Computed values

crystal, space group, case, measured, functional, remark, result
SrAlGaB2O7, R3, -, -, MACE-MPA-0 (machine-learned potential), -, shear modulus (Hill average) 27.34 GPa; Young's modulus (Hill average) 74.35 GPa; highest zone-centre vibration of the computed cell 1234 cm⁻¹; Poisson's ratio (Hill average) 0.360; longitudinal speed of sound in a polycrystal 6.462 km/s; transverse speed of sound in a polycrystal 3.023 km/s
NbRu7, P-6m2, -, -, SevenNet-0 (machine-learned potential), -, lowest optical phonon at the zone centre (negative if imaginary) -34.45 cm⁻¹
monoclinic BeZn3Te4, No. 6, -, -, HSEsol+SOC, -, calculated smallest direct gap 2.206 eV
triclinic CdGa2S3Se, No. 1, -, -, r²SCAN, -, formation energy -0.84 eV/atom
trigonal Y3AsTe2, No. 164, +1.5% biaxial strain in the (0001) plane, -, r²SCAN, without LO-TO splitting, highest zone-center phonon 200 cm-1
trigonal In4NAs3, No. 156, at 6 GPa, -, r2SCAN+SOC, -, density of states within about 0.2 eV of the Fermi level 0.064 states/eV per atom
tetragonal TaVGe, No. 129, -, -, r²SCAN, -, lattice constant a 3.587 Å; lattice constant c 7.068 Å; density 11.12 g/cm³; mean distance to the nearest neighbour 2.579 Å; shortest distance from V to another atom 2.536 Å
ZnAl, R-3m, -, -, MACE-MPA-0 (machine-learned potential), -, lowest optical phonon at the zone centre (negative if imaginary) 62.84 cm⁻¹
tetragonal Ba10SrLa, No. 139, -, -, HSE06, -, formation energy 0.05 eV/atom
BaScAgS2Se, Cmcm, -, -, optB88-vdW, -, electron effective mass 0.96 m_e
cubic ScAgCuIn, No. 216, -, -, HSE06, -, density of states within about 0.2 eV of the Fermi level 0.300 states/eV per atom; mean Fermi velocity 7.320 10⁵ m/s
ZnAu2Sn, Fm-3m, -, -, mBEEF, -, density of states within about 0.2 eV of the Fermi level 0.366 states/eV per atom; mean Fermi velocity 11.56 10⁵ m/s
tetragonal V4PdSi5, No. 123, -, -, PET-MAD-S 1.6 (machine-learned potential), -, volume 13.0 Å³/atom
Ru4Al3Ge, Pmmm, -, -, SCAN+rVV10, -, density of states within about 0.2 eV of the Fermi level 0.646 states/eV per atom
CuHfAs2, R-3m, -, -, SevenNet-l3i5 (machine-learned potential), doubtful: it relaxed to a cell whose proportions differ from the given one's by over 8%, lowest optical phonon at the zone centre (negative if imaginary) 83.63 cm⁻¹
beta-MnB, -, -, -, SevenNet-0 (machine-learned potential), -, lowest optical phonon at the zone centre (negative if imaginary) 161.1 cm⁻¹
In3Al2P3Sb2, R3m, +0.75% shear strain between [11-20] and [0001], -, r²SCAN, without LO-TO splitting, highest zone-center phonon 428 cm-1
monoclinic KLi2SbSe3S, No. 8, -, -, GGA-PBEsol, without LO-TO splitting, highest zone-center phonon 357 cm-1
cubic CdPb3Se4, No. 221, -, -, r²SCAN, -, volume 27.9 Å³/atom
hexagonal SrPt3Si2, No. 191, on the lattice of SrPt3Ga2, -, TM, -, calculated band gap 0.00 eV
hexagonal ordered Hf0.5Ti0.5As0.5P0.5, No. 186, -, -, PET-OMat-S (machine-learned potential), -, lowest optical phonon at the zone centre (negative if imaginary) 83.13 cm⁻¹
orthorhombic Hf3NbCN3, No. 71, -, -, PET-MAD-S 1.6 (machine-learned potential), -, shear modulus (Hill average) 131.0 GPa; Young's modulus (Hill average) 329.4 GPa; Poisson's ratio (Hill average) 0.258; longitudinal speed of sound in a polycrystal 5.737 km/s; transverse speed of sound in a polycrystal 3.278 km/s; elastic Debye temperature 478.8 K
hexagonal Hf2S, No. 194, +1.2% uniaxial strain along [11-20], -, HSE06, -, lowest optical phonon at the zone centre (negative if imaginary) 80.92 cm⁻¹
tetragonal La2NbAsO8, No. 119, +2% biaxial strain in the (100) plane, -, GGA-PBEsol, -, "energy relative to the unstrained cell 9.821 meV/atom; mean in-plane stress, positive in tension 4.838 GPa"
tetragonal ordered Sc0.75In0.25N, No. 139, -1% uniaxial strain along [001], -, HSE06, -, calculated band gap 1.64 eV
tetragonal Na2LiAsSe4, No. 82, -, -, LDA, -, lowest optical phonon at the zone centre (negative if imaginary) -39.47 cm⁻¹
trigonal Rb3ClBr2, No. 164, at 0.5 GPa, -, HSE06+BSE, -, binding energy of the lowest direct exciton 0.926 eV; energy of the lowest bright exciton 4.730 eV; refractive index at 589 nm with excitons 1.761
tetragonal Bi3S3O2, No. 139, +3% uniaxial strain along [100], unstrained Bi3S3O2 (I4/mmm): volume 20.31 Å³/atom (diffraction), PET-OMAD-S+D3(BJ) (machine-learned potential), -, volume 19.7 Å³/atom
CdBr3, C2, -, -, PBEsol+SOC, doubtful: it includes the strain energy of another functional's geometry, formation energy -0.75 eV/atom
Ca2In2I5Cl, Amm2, -, -, vdW-DF-cx, -, volume 36.5 Å³/atom
tetragonal Ti3Fe2Zn, No. 123, at 7.5 GPa, -, GGA-PBEsol, -, volume 12.7 Å³/atom
triclinic Ti5W, No. 2, -, -, HSE06, without LO-TO splitting, highest zone-center phonon 269 cm-1